crystal; space group; case; method; remark; result; experiment
ZnCd3S2Se2; Cmm2, no. 35; -; LDA; -; volume 24 Å^3/atom; -
ferroelectric LiNbO3; R3c; neutral Li vacancy, 40-atom cell; PBE; -; "computed largest energy gap near the Fermi level 3.332 eV; computed energy gap between occupied and unoccupied states 0.000 eV"; undoped LiNbO3 (trigonal, R3c): band gap 4.2 eV (single crystal)
hcp ruthenium; P6_3/mmc, no. 194; substitutional Au dopant (AuRu), doped with 4.17% gold; PBEsol; -; DOS within ~0.4 eV of E_F 0.852 states/eV per atom; -
TaSnSe4; P2/m; sheet, 2 layers; r2SCAN+rVV10; -; DOS within ~0.2 eV of E_F 0.393 states/eV per atom; -
WMoS3Se; P3m1; neutral S-on-Se antisite, 24-atom cell; PBE0@PBE; -; "computed largest energy gap near the Fermi level 2.088 eV; computed energy gap between occupied and unoccupied states 2.088 eV"; -
Ni2Mo2Fe; C2/m, no. 12; -; PBE; not the ground state; heat of formation 0.0 eV atom⁻¹; -
Sn2CuAu; P-3m1, no. 164; (10-10) slab, 11.0 Å slab; PET-OMAD-S (machine-learned potential); -; surface energy 0.8 J/m²; -
monoclinic zirconia; -; substitutional P impurity at the O site (PO) (3-fold site), 1 in every 16 substituted; PBEsol; -; "cell parameter a 5.181 angstrom; unit-cell parameter b 5.331 angstrom; lattice parameter c 5.222 angstrom; average distance from the dopant site to its 3 nearest neighbors 2.529 angstrom; per-atom volume change ΔV/V_0 1.830 %"; -
Ti4GaC2Bi; P-6m2, no. 187; neutral vacant Ga site (VGa), 32-atom simulation cell; PBE; -; "average outward displacement of the defect's nearest neighbors 0.006 angstrom; maximum atomic displacement in the host lattice 0.083 angstrom"; -
Fe2B; I4/mcm; -; r²SCAN; -; "DOS within ~0.4 eV of E_F 0.461 states/eV per atom; spin polarisation of the electronic states near the Fermi level -44.33 %; maximum local spin moment 2.449 Bohr magnetons"; ordered moment 1.9 μB (tetragonal CuAl2-type, for Fe)
zirconium silicate (ZrSiO4); I4_1/amd, no. 141; (110) slab, 9.3 Å slab; LDA; -; "mean nearest-neighbor separation 1.713 angstrom; vertical distance between the film's topmost and bottommost nuclei 8.794 angstrom; min. internuclear distance 1.622 angstrom"; -
MoZrTe8; P422, no. 89; -; revPBE; -; DOS within ~0.2 eV of E_F 0.315 states/eV per atom; -